First-principles data

r²SCAN+D3(BJ) run on α-Bi2SeO5 (Aem2) finished: calculated minimum direct band gap = 3.302 eV
PET-OMat-S (machine-learned potential) run on BCT-zinc monoxide, -0.75% uniaxial strain along [100] finished: lowest zone-center optical phonon frequency (negative if imaginary) = 53.40 cm^-1
PBE+U run on Rb₂AgMn₃F₁₂ (No. 166) finished: magnetic moment per atom = 0.67 Bohr magnetons per atom
DFT-PBEsol run on GdCr₂Ge₂ (No. 139) finished: density = 8.247 g/cc, mean distance to the closest neighbouring atom = 2.542 Å, length of lattice vector a = 3.858 Å, unit-cell parameter c = 11.00 Å, average distance from the Cr site to its 4 nearest neighbors = 2.424 Å
DFT-PBE run on Ge₂O₃ (No. 14) finished: formation enthalpy = -1.33 eV atom⁻¹
r²SCAN+rVV10 run on ordered Ca₀.₅Sr₀.₅TiO₃ (No. 123) finished: calculated minimum direct band gap = 2.456 eV
PBE0 run on 2H-chromium diselenide, -2% biaxial strain in the (0001) plane finished: calculated E_gap = 2.03 eV [observed: CrSe2 (1H (trigonal prismatic) monolayer, P63/mmc): band gap 0.75 eV (monolayer, film, nanostructure, scanning tunneling spectroscopy)]
DFT (LDA) run on ordered Mg₀.₇₅Cd₀.₂₅Te (No. 215) finished: bulk modulus B = 41 GPa
r²SCAN0 run on lithium manganese(II) phosphate (No. 82) finished: magnetic moment per atom = 0.71 Bohr magnetons per atom
DFT-r2SCAN run on Ag2CuSn (Pm), +1.2% biaxial strain in the (001) plane finished: DOS near E_F (about ±0.2 eV) = 0.271 states/eV per atom, avg. in-plane stress (+ = tension) = 0.964 GPa
AM05 run on YLuAl2O6 (P-3m1) finished: average electron effective mass = 0.38 m_0
DFT-r2SCAN run on tetragonal tungsten silicide (No. 139), -1.6% biaxial strain in the (001) plane finished: DOS near E_F (about ±0.2 eV) = 0.074 states/eV per atom
DFT-PBE run on delta-Ni₂Al₃ finished: DOS near E_F (about ±0.2 eV) = 0.278 states/eV per atom
DFT-PBE run on HfZrMoNb₂N₅ (No. 44) finished: DOS near E_F (about ±0.2 eV) = 0.369 states/eV per atom
WC run on Sr2PdO3 (Immm), +2% uniaxial strain along [001], other dimensions held finished: lowest zone-center optical phonon frequency (negative if imaginary) = -163.1 cm^-1
DFT-PBEsol run on Ti₃Co₃GeSi₂ (No. 189), at 3 GPa finished: change in cell volume = -1.474 %